Simulation summary

TaNbC2 [P4/mmm, no. 123], substitutional hafnium on the niobium site (Hf_Nb), sublattice concentration 1/8; vdW-DF-cx (remark: doubtful: it includes the strain energy of another functional's geometry); ΔE_sub: -0.9 eV
CoCuAl2 [P4/mmm], (110) surface, 8.1 Å film; PBEsol; specific surface energy: 1.8 J/m²
Sc2GaAlN4 [Cm, no. 8]; HSE06 (remark: doubtful: it includes the strain energy of another functional's geometry); Sc3AlN4–Ga3AlN4 mixing energy (C2/m endmembers as reference): 24.62 meV/atom
D022 VNi3(100) surface, 5.3 Å thick film; r2SCAN; density of states N(E) averaged over approximately EF ± 0.2 eV: 1.361 states/eV per atom
GaInO3 [R3c], Pb substituting for In, 12.5% Pb; PBE (remark: doubtful); calculated largest energy gap near the Fermi level: 0.788 eV [measured: undoped GaInO3 (β-Ga2O3 type, C2/m): band gap = 3.3 eV (approximate)]
Nb5Te4(001) surface [I4/m, no. 87], 5.4 Å thick film; PBE (remark: doubtful: it includes the strain energy of another functional's geometry); specific surface energy: 1.0 J/m²
CoPd(110) surface [Pmmm, no. 47], 4.2 Å thick film; r2SCAN; net spin moment: 1.2 μ_B/atom
InS [R3m, no. 160]; PET-MAD-S 1.6+D3(BJ) (machine-learned potential); enthalpy of formation: -0.8 eV atom⁻¹ [measured: InS (Pnnm): formation enthalpy = -140.6 kJ/mol (298 K)]
1T-HfS2 [P-3m1], sheet, 2 layers; PBE+D3(BJ); average nearest-neighbor distance: 2.544 Å; thickness between the outermost atoms: 8.715 Å; average interlayer distance d: 5.796 Å
MgZn2O3 [Cmc21, no. 36], substitutional nitrogen on the oxygen site (N_O) (next to 2 Mg and 2 Zn), N doping level: 5.56%; HSE06@PBE (remark: doubtful); calculated largest energy gap near the Fermi level: 1.414 eV [measured: MgZn2O3 (alloy, P63mc): band gap = 3.99 eV (film, optical transmission)]
SrLi4CTe [R3m], (11-20) surface, 10.6 Å film; HSE06 (remark: doubtful: the cells may differ in a second way, such as a distortion that only some of them made, so their differences needn't come from the stated change); valence band maximum below the vacuum level: 2.8 eV
CaF2-type CoSi2(110) surface, 3.8 Å thick film; PBE; WF: 4.6 eV [measured: CoSi2 (Fm-3m): work function = 4.4 eV (approximate mid-value of reported values)]
baddeleyite-type HfO2; HSE06@PBE; calculated bandgap energy: 5.8 eV [measured: band gap = 5.7 eV (monoclinic)]
Co3Cu2(001) surface [C2/m, no. 12], 3.9 Å thick film; MEAM (force field); specific surface energy: 1.7 J/m²
n = 2 Ruddlesden–Popper Sr3Ti2O7, neutral oxygen vacancy (V_O) (site 3 of 3), 24-atom host supercell, chemical potentials taken from the elemental phases; PBE; E_form: 5.6 eV
HfPtS4 [C2/m, no. 12], ultrathin sheet, 1 monolayer; HSE06@PBE; valence band maximum below the vacuum level: 6.6 eV